Simulation summary

Calculations on ZnIn₂Se₄ (zinc indium selenide) (space group No. 160) ((0001) in-plane biaxial strain of +2%) with SevenNet-0+D3(BJ) (machine-learned potential) yield an energy relative to the unstrained cell of 4.842 meV/atom and a mean in-plane stress, positive in tension of 1.450 GPa.
Calculations on Fe₅Ge₂ (space group No. 72) ((001) in-plane biaxial strain of +2%) with GGA-PBEsol yield a longest distance from Fe to its first shell of neighbours of 2.913 Å and a strain normal to the (001) plane of -2.121 %.
Calculations on La2LuAlO6 (space group I4/m) with GGA-PBEsol yield a volume of 12.5 Å³/atom.
With HSE06 hybrid DFT, we obtain for La3Cu3Sb4 (space group I-43d) (at 4 GPa) an onset of strong absorption (10 per μm) of 1.369 eV, a reflectance at 589 nm of 55.29 %, a refractive index at 589 nm of 4.693, an extinction coefficient at 589 nm of 3.094, a refractive index at 193 nm of 1.404 and an extinction coefficient at 193 nm of 2.531.
With GGA-PBEsol, we obtain for UFeAs2 (space group P4/nmm) a calculated band gap of 0.00 eV.
Calculations on Ni₄CuAl₃ (space group No. 47) with GGA-PBEsol (remark: doubtful: it relaxed to a cell whose proportions differ from the given one's by over 8%) yield an energy of formation of -0.52 eV/atom.
Calculations on T-yttrium orthoniobate (under an applied pressure of 8 GPa) with HSE06 hybrid DFT yield a volume of 11.7 Å³/atom. As measured, YNbO4 (C2/c) at ambient pressure has a volume of 12.36 Å³/atom (diffraction).
Calculations on Ta8Nb2CrMo (space group I4/mmm) with SevenNet-0 (machine-learned potential) yield a lowest optical phonon at the zone centre (negative if imaginary) of 45.86 cm⁻¹.
With HSE06+D3, we obtain for W₂SSe₂Te (space group No. 156) ((0001) in-plane biaxial strain of +1.6%) a lattice constant a of 3.338 Å, a lattice constant c of 13.19 Å, a density of 8.941 g/cm³, a mean distance to the nearest neighbour of 2.521 Å, a shortest distance from W to its first shell of neighbours of 2.430 Å and a longest distance from W to its first shell of neighbours of 2.687 Å.
With GGA-PBEsol, we obtain for PbMgSSe (space group No. 160) (ordering with R3m symmetry, 25% of pairs unlike) an energy of formation of -0.90 eV/atom.
With r2SCAN meta-GGA, we obtain for thortveitite-type indium digermanate (space group No. 12) a density of 5.637 g/cm³, a mean distance to the nearest neighbour of 1.818 Å, a lattice constant a of 6.704 Å, a lattice constant b of 8.840 Å, a lattice constant c of 4.956 Å and a β of the conventional cell of 102.4 °. When In2Ge2O7 (C2/m) is measured, a = 6.647, b = 8.773, c = 4.918 Å (300 K, X-ray diffraction, on the paper's own axes).
Calculations on Ru₂IrCo₃Ni₂ (space group No. 47) ((001) in-plane biaxial strain of +1.5%) with OFR2 yield a density of states within about 0.2 eV of the Fermi level of 1.089 states/eV per atom, a spin polarisation near the Fermi level of -10.49 % and a largest spin moment on one atom of 1.735 μB.
With HSE06 hybrid DFT, we obtain for CoAl2SO8 (space group Cmmm) (+0.8% biaxial strain in the (001) plane) a net moment of 0.08 μB/atom.
With EAM (force field), we obtain for PdAu₄Ag₃ (space group No. 139) a volume of 16.5 Å³/atom.
With DFT-LDA, we obtain for Pb2GeHgTe4 (space group Cmmm) a density of states within about 0.2 eV of the Fermi level of 0.357 states/eV per atom.
Calculations on MgCd₃Zn₂Se₆ (space group No. 8) with GGA-PBEsol yield a mean electron mass of 0.09 m_e.